Formula & Space group & System & experiment & Method & Result \\
\hline
spinel CdCr$_2$Se$_4$ & Fd$\bar{3}$m & - & volume 22.12 Å³/atom (diffraction) & GGA-PBEsol & average volume per atom 21.8 Å3/atom \\
(11$\bar{2}$0) intermetallic Au$_3$AgIn surface & P3m1 & 9.2 Å film & - & PBE+D3(BJ) & work function 4.61 eV \\